When La substituting for Ca in CaTaAs2 in R-3m (1 in 7) is calculated with r²SCAN, the lattice parameter along the a axis is 3.811 Å, the doped-site bond distance d_avg, averaged over the 6 nearest neighbours is 2.954 Å and the ΔV/V (per-atom volumes) is 1.083 %. We ran r2SCAN+rVV10 on PtSCl₂ in P1̄ (remark: doubtful: two programs disagree under rev-vdW-DF2) and found that its lattice parameter along the a axis is 4.012 Å. When the Zr_Ti defect in LiNbO3-type MgTiO₃ (1 of 8 replaced) is calculated with r²SCAN, the lattice parameter along the a axis is 5.095 Å, the unit-cell edge length c is 13.82 Å, the doped-site bond distance d_avg, averaged over the 3 nearest neighbours is 2.007 Å and the ΔV/V (per-atom volumes) is 1.750 %. When the Co_Al defect in Ag₂Al₂Se₃Te in C2 (doped with 12.5% cobalt) is calculated with r²SCAN, the lattice parameter along the a axis is 12.66 Å, the cell parameter along the b axis is 6.006 Å, the unit-cell edge length c is 6.126 Å, the doped-site bond distance d_avg, averaged over the 4 nearest neighbours is 2.416 Å and the ΔV/V (per-atom volumes) is -0.688 %. When the Nb_Zr defect in YZr₂Pt₉ in P4/mmm (1 of 4 replaced) is calculated with r²SCAN, the lattice parameter along the a axis is 4.037 Å, the unit-cell edge length c is 12.13 Å, the doped-site bond distance d_avg, averaged over the 12 nearest neighbours is 2.810 Å and the ΔV/V (per-atom volumes) is -0.518 %. When the O_N defect (site 2 of 2) in Ga₇N₂P₂As₃ in P1 (1 of 4 replaced) is calculated with r²SCAN, the lattice parameter along the a axis is 3.843 Å, the cell parameter along the b axis is 6.438 Å, the unit-cell edge length c is 11.10 Å and the ΔV/V (per-atom volumes) is 2.126 %. When the Mn_Ti defect in TiCu₅ in F4̄3m (1 of 4 replaced) is calculated with r²SCAN, the lattice parameter along the a axis is 6.705 Å, the doped-site bond distance d_avg, averaged over the 16 nearest neighbours is 2.818 Å and the ΔV/V (per-atom volumes) is 0.210 %. When In4GeSb2Se in Fmm2 is calculated with r²SCAN, the lattice parameter along the a axis is 9.010 Å, the cell parameter along the b axis is 9.020 Å, the unit-cell edge length c is 12.79 Å, the crystal density is 5.460 g/cm^3, the average distance from each atom to its closest neighbor is 2.699 Å and the Se–neighbour distance averaged over the 4 closest atoms is 2.798 Å. When the Sb_Te defect (site 1 of 2) in Pt₄S₃Se₃Te₂ in P1 (1 of 4 replaced) is calculated with r2SCAN+D3(BJ), the lattice parameter along the a axis is 3.729 Å, the cell parameter along the b axis is 6.500 Å, the unit-cell edge length c is 10.78 Å, the doped-site bond distance d_avg, averaged over the 3 nearest neighbours is 2.658 Å and the ΔV/V (per-atom volumes) is -2.475 %. When the P_S defect (site 1 of 5) in a sheet of TiSn₄S₅Se₅ (1 of 10 replaced) is calculated with r²SCAN, the lattice parameter along the a axis is 3.668 Å, the cell parameter along the b axis is 16.35 Å, the vertical height h between the lowest and highest atoms is 3.283 Å, the doped-site bond distance d_avg, averaged over the 3 nearest neighbours is 2.566 Å and the relative change in area per atom is -0.550 %. We ran r²SCAN on the Pt_Co defect in CoNi₂Ga₃ in P4/mmm (1 of 4 replaced) and found that its lattice parameter along the a axis is 2.937 Å, its unit-cell edge length c is 8.463 Å, its doped-site bond distance d_avg, averaged over the 8 nearest neighbours is 2.596 Å and its ΔV/V (per-atom volumes) is 3.258 %. When Zn substituting for Al in CoNi3Al4 in Cmmm (12.5% Zn) is calculated with PBEsol, the lattice parameter along the a axis is 5.690 Å, the cell parameter along the b axis is 11.42 Å, the unit-cell edge length c is 2.854 Å, the doped-site bond distance d_avg, averaged over the 8 nearest neighbours is 2.485 Å and the ΔV/V (per-atom volumes) is -0.255 %. When the Hf_Y defect in MgYRh in P31m (1 of 9 replaced) is calculated with r²SCAN, the lattice parameter along the a axis is 7.280 Å, the unit-cell edge length c is 3.989 Å, the doped-site bond distance d_avg, averaged over the 11 nearest neighbours is 3.029 Å and the ΔV/V (per-atom volumes) is -1.307 %. We ran r²SCAN on the S_C defect in Ge₂SiC in R3m (doped with 14.3% sulfur) and found that its lattice parameter along the a axis is 3.686 Å, its unit-cell edge length c is 17.60 Å, its mean distance between the dopant and the closest atom is 2.204 Å and its ΔV/V (per-atom volumes) is 5.143 %. When Ba₂OsInO₆ in Fm3̄m is calculated with r²SCAN (remark: not the ground state), the lattice parameter along the a axis is 8.237 Å. Experimentally, Ba2OsInO6 (Fm-3m) has a = 8.224 Å (295 K, powder X-ray diffraction). When Sb substituting for Te (site 3 of 3) in In4Ga4Se5Te3 in Pm (1 in 6) is calculated with r2SCAN+D3(BJ) (remark: doubtful: the k-mesh, or the interpolation on it, may be too coarse), the lattice parameter along the a axis is 7.022 Å, the cell parameter along the b axis is 3.957 Å, the unit-cell edge length c is 16.80 Å, the doped-site bond distance d_avg, averaged over the 3 nearest neighbours is 2.764 Å and the ΔV/V (per-atom volumes) is -0.764 %. We ran r²SCAN on Ru₄Ir in P6̄m2 and found that its lattice parameter along the a axis is 2.715 Å and its unit-cell edge length c is 21.46 Å. We ran r²SCAN on the Fe_Ni defect (4-fold site) in Ni₃S₄ in Fd3̄m (doped with 8.33% iron) and found that its lattice parameter along the a axis is 9.368 Å, its doped-site bond distance d_avg, averaged over the 4 nearest neighbours is 2.100 Å and its ΔV/V (per-atom volumes) is -0.581 %. When Ge₂VF₈ in C2/m is calculated with rVV10, the lattice parameter along the a axis is 13.28 Å, the cell parameter along the b axis is 5.371 Å and the unit-cell edge length c is 4.789 Å. When Ge substituting for In in InSn3 in I4/mmm (1 in 8) is calculated with r²SCAN, the lattice parameter along the a axis is 4.979 Å, the unit-cell edge length c is 8.664 Å, the doped-site bond distance d_avg, averaged over the 12 nearest neighbours is 3.278 Å and the ΔV/V (per-atom volumes) is -0.609 %. We ran r²SCAN on the Cu_Cd defect in CdInPS in R3m (1 of 7 replaced) and found that its lattice parameter along the a axis is 4.132 Å, its unit-cell edge length c is 20.27 Å, its doped-site bond distance d_avg, averaged over the 4 nearest neighbours is 2.337 Å and its ΔV/V (per-atom volumes) is -2.557 %. When InAl2C in C2/m is calculated with PBEsol, the lattice parameter along the a axis is 5.463 Å, the cell parameter along the b axis is 3.154 Å, the unit-cell edge length c is 7.571 Å, the crystal density is 4.742 g/cm^3, the average distance from each atom to its closest neighbor is 2.229 Å and the C–neighbour distance averaged over the 6 closest atoms is 2.088 Å. We ran r²SCAN on LaZnAs2 in P4/nmm and found that its lattice parameter along the a axis is 4.162 Å, its unit-cell edge length c is 10.30 Å, its crystal density is 6.593 g/cm^3, its average distance from each atom to its closest neighbor is 2.786 Å and its shortest interatomic contact is 2.576 Å. We ran r2SCAN+D3(BJ) on CdHg₂S₂Se in C2 and found that its lattice parameter along the a axis is 7.010 Å, its cell parameter along the b axis is 4.286 Å and its unit-cell edge length c is 9.722 Å. We ran r²SCAN on BaAl in R3̄m and found that its lattice parameter along the a axis is 4.578 Å and its unit-cell edge length c is 28.05 Å. When BaUO₄ in Pbcm is calculated with HSE06, the lattice parameter along the a axis is 5.756 Å, the cell parameter along the b axis is 8.154 Å and the unit-cell edge length c is 8.239 Å. Measurements on it find a = 5.76, b = 8.14, c = 8.23 Å (on the paper's own axes). We ran r²SCAN on Zn₆SeTe₅ in Pmm2 and found that its lattice parameter along the a axis is 4.276 Å, its cell parameter along the b axis is 12.83 Å and its unit-cell edge length c is 6.024 Å. When the Mo_Zr defect in Ba₂ScZrO₆ in Fm3̄m (1 of 4 replaced) is calculated with r²SCAN, the lattice parameter along the a axis is 8.334 Å, the doped-site bond distance d_avg, averaged over the 6 nearest neighbours is 1.936 Å and the ΔV/V (per-atom volumes) is -1.984 %. We ran r²SCAN on CdZn3O4 in Pmm2 and found that its lattice parameter along the a axis is 3.299 Å, its cell parameter along the b axis is 6.680 Å and its unit-cell edge length c is 4.673 Å. We ran r²SCAN on the Br_O defect (site 3 of 9) in Cu₃Mo₂O₉ in P1̄ (1 of 18 replaced) and found that its lattice parameter along the a axis is 7.231 Å, its cell parameter along the b axis is 8.510 Å, its unit-cell edge length c is 8.510 Å, its doped-site bond distance d_avg, averaged over the 2 nearest neighbours is 2.453 Å and its ΔV/V (per-atom volumes) is 10.73 %. We ran r²SCAN on Hf substituting for V (site 1 of 3) in V5Mo in P-3m1 (1 in 30) and found that its lattice parameter along the a axis is 4.276 Å, its unit-cell edge length c is 5.252 Å, its doped-site bond distance d_avg, averaged over the 8 nearest neighbours is 2.727 Å and its ΔV/V (per-atom volumes) is 1.772 %. When N substituting for O (site 2 of 3) in Y4S3O4 in Amm2 (1 in 12) is calculated with r²SCAN, the lattice parameter along the a axis is 8.156 Å, the cell parameter along the b axis is 3.772 Å, the unit-cell edge length c is 12.20 Å, the doped-site bond distance d_avg, averaged over the 4 nearest neighbours is 2.257 Å and the ΔV/V (per-atom volumes) is 0.911 %.